| crystal | space group | case | theory | remark | result | lab value |
|---|---|---|---|---|---|---|
| C | Fmmm | neutral O interstitial, 48-atom cell, from the pure elements | SevenNet-l3i5 (machine-learned potential) | doubtful: it includes the strain energy of another functional's geometry | formation energy E_f 1.71 eV | - |
| vacancy-ordered double perovskite Rb2PdCl6 | - | K substituting for Rb, 1 in 8 | HSE06@PBE | - | theoretical widest gap in the density of states around EF 2.454 eV; theoretical HOMO-LUMO energy gap ΔEHL 2.454 eV | - |
| Al₂AsN | Cm | (0 1 0) surface plane, 8.9 Å film | LDA | - | theoretical energy band gap 0.48 eV | - |
| PdCoGeSi | P4mm | (1 1 0) surface plane, 9.3 Å film | PBE | - | D(E) averaged from about 0.2 eV below to about 0.2 eV above EF 0.655 states/eV per atom | - |
| ordered Ga₀.₄Al₀.₆P₀.₂Sb₀.₈ | R3m | - | PBEsol | - | volume 27.1 Å^3/atom | - |
| TaScBa₂S₆ | R-3 | (11-20) surface plane, 14.1 Å film | HSE06 | - | theoretical Eg^dir 1.722 eV | - |
| PbHg₃Na₄Li₈ | Pm-3m | - | PBEsol | - | theoretical energy band gap 0.00 eV | - |
| ordered Si₀.₅Ge₀.₅ | P-6m2 | (11-20) surface plane, 9.8 Å film, hydrogen-capped | PBEsol0 | - | ionization potential 5.28 eV | - |
| Ti₂WNbO₈ | Cm | neutral v_O defect (site 8 of 8), 36-atom cell | r2SCAN | - | D(E) averaged from about 0.4 eV below to about 0.4 eV above EF 0.244 states/eV per atom | - |
| SnGe2O6 | C2/c | (001) surface, 10.6 Å film | LDA | - | electron affinity 6.31 eV | - |
| B2 RhFe | - | - | SevenNet-0 (machine-learned potential) | - | volume 13.7 Å^3/atom | volume = 13.41 Å³/atom (diffraction) |
| La5Sb3 | P63/mcm | neutral Sb vacancy, 32-atom cell | PBE | - | D(E) averaged from about 0.4 eV below to about 0.4 eV above EF 1.152 states/eV per atom | - |
| ordered Hf₁.₅Zr₁.₅CN | P1 | S_N defect (next to 4 Hf and 2 Zr), 1 in 6 | LDA | doubtful | ΔE_sub 1.58 eV | - |
| MgO | Fm-3m | (1 1 0) surface plane, 13.4 Å film | PBEsol | - | electron affinity 2.52 eV | MgO (Fm-3m): electron affinity = 1 eV |
| Nb₃BaO₆ | Cm | neutral v_O defect, 30-atom cell | LDA | - | D(E) averaged from about 0.4 eV below to about 0.4 eV above EF 0.448 states/eV per atom | - |
| face-centered cubic Tc | - | Mo_Tc defect, 1 in 27 | PBE | - | ΔE_sub 0.26 eV | - |